Fr6Rb2Cu5Ag3 (Fmmm)
functional: DFT-HSE06
volume: 45 Å³/atom

SnSiTe3 (C2/m)
functional: PET-OMat-S (machine-learned potential)
volume: 36 Å³/atom

Mo3Ir2Ni (Amm2)
functional: DFT-PBEsol
volume: 14 Å³/atom

CrRu5Al4 (P4/mmm)
functional: SevenNet-l3i5 (machine-learned potential)
volume: 13 Å³/atom

La3CoAl3Sn2 (P-62m)
functional: MACE-MPA-0 (machine-learned potential)
volume: 24 Å³/atom

Mn2PtAl3 (P4/mmm)
functional: PET-OMat-S (machine-learned potential)
volume: 13 Å³/atom

GaAlS3 (Cmc2_1)
functional: rVV10
volume: 20 Å³/atom

TiF2 (Fm-3m)
functional: DFT-PBEsol
volume: 11 Å³/atom
expt.: volume = 11.42 Å³/atom (diffraction)

Sc3AsTe3 (P2_1/m)
functional: SevenNet-0 (machine-learned potential)
volume: 27 Å³/atom

BiSO3F (P21/m)
functional: DFT-r2SCAN
volume: 17 Å³/atom

PbTe (Cmcm)
functional: DFT-PBEsol
volume: 34 Å³/atom
expt.: PbTe (Fm-3m): volume = 33.60 Å³/atom (diffraction)

CsVP2S7 (C2)
functional: DFT-HSE06
volume: 27 Å³/atom
expt.: volume = 24.78 Å³/atom (293 K, diffraction)

SnSiO4 (P63)
functional: SevenNet-0 (machine-learned potential)
volume: 20 Å³/atom

ordered Hf0.5Zr0.5TiAs (I4mm)
functional: PET-OMAD-S (machine-learned potential)
volume: 17 Å³/atom

MnAg3Se4 (I-42m)
functional: DFT-r2SCAN
volume: 25 Å³/atom

IrPTe (Pmn2_1)
functional: PET-MAD-S 1.6+D3(BJ) (machine-learned potential)
volume: 19 Å³/atom